When tetragonal CaLaAlO₄ (space group I4mm) is calculated with r²SCAN+rVV10, the E_form is -3.54 eV atom⁻¹. We ran r²SCAN+U on MoO(PO4) (space group Cc) and found that its E_form is -2.25 eV atom⁻¹. We ran r2SCAN meta-GGA on beta-NbPd3 (space group Pmmn) and found that its E_form is -0.44 eV atom⁻¹. We ran r2SCAN meta-GGA on monoclinic V₂WO₈ (space group Cm) and found that its E_form is -2.39 eV atom⁻¹. When monoclinic Tb₂Os₂Ge₂B (space group C2/m) is calculated with DFT (PBEsol), the E_form is -0.64 eV atom⁻¹. We ran r2SCAN meta-GGA on hexagonal Zr₃Nb₂Ge₃ (space group P6₃/mcm) and found that its E_form is -0.80 eV atom⁻¹. When orthorhombic Ag₂InTe₃ (space group Imm2) is calculated with r²SCAN+rVV10, the E_form is -0.18 eV atom⁻¹. When hexagonal Y₃Ir₂In₃ (space group P6̄2m) is calculated with r2SCAN meta-GGA, the E_form is -0.74 eV atom⁻¹. When tetragonal HfV₂O₆ (space group P4₂/mnm) is calculated with r²SCAN+U, the E_form is -2.89 eV atom⁻¹. When tetragonal CrAl₃ (space group I4/mmm) (ISPIN = 1) is calculated with r2SCAN meta-GGA, the E_form is -0.03 eV atom⁻¹. Experimentally, CrAl3 (phase not stated) has a formation enthalpy of -12 kcal/mol (298 K). We ran r2SCAN meta-GGA on PbSb2O6-type calcium metaantimonate and found that its E_form is -2.07 eV atom⁻¹. We ran HSE06 hybrid DFT on trigonal Na₂SO₃ (sodium sulfite) (space group P3̄) and found that its E_form is -1.71 eV atom⁻¹. When Na2SO3 (P-3) is measured, the formation enthalpy is -1090 kJ/mol, or -1.883 eV/atom (trigonal, 298 K). When tetragonal KClF₄ (potassium tetrafluorochlorate) (space group I4/mcm) is calculated with r²SCAN+rVV10, the E_form is -1.60 eV atom⁻¹. When tetragonal Na₁₄AuCd (space group P4/mmm) is calculated with r²SCAN+rVV10, the E_form is -0.02 eV atom⁻¹. When trigonal LiGdCu₂P₂ (space group P3̄m1) is calculated with r2SCAN meta-GGA, the E_form is -0.90 eV atom⁻¹. When orthorhombic Mg₁₅Hf₄₈ZnN₁₆ (space group Fmm2) is calculated with r2SCAN meta-GGA, the E_form is -0.75 eV atom⁻¹. We ran r²SCAN+rVV10 on rhombohedral Pt₃S₄ (space group R3̄m) and found that its E_form is -0.38 eV atom⁻¹. We ran DFT (PBEsol) on hexagonal NbS (niobium monosulfide) (space group P6̄m2) and found that its E_form is -1.09 eV atom⁻¹. We ran r²SCAN+rVV10 on SrZn2As2 (space group P-3m1) and found that its E_form is -0.81 eV atom⁻¹. When orthorhombic Cd₄OS₃ (space group Pmn2₁) is calculated with r²SCAN+rVV10, the E_form is -0.88 eV atom⁻¹. When MgTi35 (space group P-6m2) is calculated with r2SCAN meta-GGA, the E_form is 0.03 eV atom⁻¹. We ran r2SCAN meta-GGA on cubic FeTe₂ (iron ditelluride) (space group Pa3̄) and found that its E_form is -0.04 eV atom⁻¹. In the lab, FeTe2 (Pnnm) shows a formation enthalpy of -17.2 kcal/mol (298 K). When monoclinic CrFe₃As₄ (space group Pm) is calculated with r2SCAN meta-GGA, the E_form is -0.13 eV atom⁻¹. We ran r²SCAN+rVV10 on orthorhombic RuC₄O₄ (ruthenium tetracarbonyl) (space group Ibam) and found that its E_form is -0.69 eV atom⁻¹. Experiment gives Ru3(CO)12 (P21/c) a formation enthalpy of -1920 kJ/mol (298 K, high-temperature microcalorimetry). We ran r²SCAN+rVV10 on hexagonal LaPdSb (space group P6₃/mmc) and found that its E_form is -1.26 eV atom⁻¹. We ran r2SCAN meta-GGA on monoclinic Ba₈Mn₈O₂₁ (space group Pm) and found that its E_form is -2.60 eV atom⁻¹. When cubic indium oxide is calculated with HSE06 hybrid DFT, the E_form is -1.63 eV atom⁻¹. Measurements on it find a formation enthalpy of -927.4 kJ/mol (298 K). We ran r2SCAN meta-GGA on ScHf2N2 (space group Immm) and found that its E_form is -1.59 eV atom⁻¹. When monoclinic Ca₂GaSe₄ (space group P2₁/c) is calculated with r²SCAN+rVV10, the E_form is -1.50 eV atom⁻¹. We ran r²SCAN+rVV10 on monoclinic Bi₇WSb₂₄S₄₈ (space group Cm) and found that its E_form is -0.31 eV atom⁻¹. We ran r2SCAN meta-GGA on rhombohedral Ca₇MnZr₈(BO₃)₁₆ (space group R3̄) and found that its E_form is -3.12 eV atom⁻¹. We ran r2SCAN meta-GGA on monoclinic Hf₆C₅ (space group C2/m) and found that its E_form is -1.05 eV atom⁻¹.